Simulation summary

PbAs2Te4 [P21/m] by r2SCAN+rVV10 => enthalpy of formation -0.11 eV atom⁻¹
HfNb₄C₄N [I4/mmm] by r²SCAN => enthalpy of formation -0.89 eV atom⁻¹
Sb₄B₂O₉ [P2₁2₁2] by HSE => enthalpy of formation -1.69 eV atom⁻¹
LaGdO₃ (lanthanum gadolinium oxide) [Pna2₁] by r²SCAN => enthalpy of formation -3.67 eV atom⁻¹
Na₂CuTiO₄ [C2/m] by r2SCAN+U => enthalpy of formation -2.17 eV atom⁻¹
CaLa(O₂)₂F [Pnma] by r²SCAN => enthalpy of formation -2.61 eV atom⁻¹
delafossite SmCuO₂ by r2SCAN+U => enthalpy of formation -2.58 eV atom⁻¹
Ra₂YBiO₆ [Fm3̄m] by r²SCAN => enthalpy of formation -2.62 eV atom⁻¹
LuCdF₅ [R3̄] by PBE0 => enthalpy of formation -3.40 eV atom⁻¹
AgAl4Sb3Te2 [I-4m2] by r2SCAN+rVV10 => enthalpy of formation -0.29 eV atom⁻¹
γ-germanium(II) telluride by r2SCAN+rVV10 => enthalpy of formation -0.02 eV atom⁻¹; vs observed: GeTe (R3m): formation enthalpy = -49.6 kJ/mol (at 298 K)
Ba₃Nb₅O₁₄N [Pc] by r2SCANh => enthalpy of formation -3.00 eV atom⁻¹
GaN [P3m1] by HSE => enthalpy of formation -0.39 eV atom⁻¹; vs observed: GaN (P63mc): formation enthalpy = -160 kJ/mol (298 K, thermochemical tables)
Ba₈CuZnGa₂N₈ [Pmmm] by optB86b-vdW => enthalpy of formation -0.60 eV atom⁻¹
BaHg₅ [P6/mmm] by r²SCAN => enthalpy of formation -0.37 eV atom⁻¹
Y2Zr2O7 [P-1] by r²SCAN => enthalpy of formation -3.81 eV atom⁻¹; vs observed: Y2Zr2O7 (Fm-3m): formation enthalpy = -985.18 kcal/mol, or -3.8838 eV/atom (298 K)
Cu₂Hg₂AsI₃ [P4̄m2] by r²SCAN => enthalpy of formation -0.15 eV atom⁻¹
ThSc2Pd [Cmcm] by r²SCAN => enthalpy of formation -0.41 eV atom⁻¹
Ho₂TcH₆ [Fm3̄m] by r²SCAN => enthalpy of formation -0.61 eV atom⁻¹
Pt₂GaSn [P6₃/mmc] by r²SCAN => enthalpy of formation -0.52 eV atom⁻¹
GaVO4 [P-1] by r²SCAN => enthalpy of formation -2.29 eV atom⁻¹
Fe₂Sb₂O(CO₂)₂F₁₄ [P1] by r2SCAN+U+rVV10 => enthalpy of formation -2.17 eV atom⁻¹
Ba₄Zr₃TiO₁₂ [I4mm] by HSE => enthalpy of formation -3.36 eV atom⁻¹
Ag₂NbMo₂Te₆ [C2/m] by r2SCAN+rVV10 => enthalpy of formation -0.21 eV atom⁻¹
Pd₃SnO₈ [P2/m] by r²SCAN => enthalpy of formation -0.77 eV atom⁻¹
PbPtS [P2₁3] by r2SCAN+rVV10 => enthalpy of formation -0.46 eV atom⁻¹
Mo₂AsTe₄ [R3̄m] by r2SCAN+rVV10 => enthalpy of formation -0.26 eV atom⁻¹
TiNb₃O₆ [P6₃22] by r2SCAN+U => enthalpy of formation -2.81 eV atom⁻¹
In₂Ga₂Te₃ [R3̄m] by rev-vdW-DF2 => enthalpy of formation -0.23 eV atom⁻¹
Be2CrTe3 [P2/m] by r²SCAN => enthalpy of formation -0.37 eV atom⁻¹
HfS₃ (hafnium trisulphide) [P2₁/m] by HSE06+D3 => enthalpy of formation -1.41 eV atom⁻¹
LiLu2AgMg8S12 [C2] by r²SCAN => enthalpy of formation -1.71 eV atom⁻¹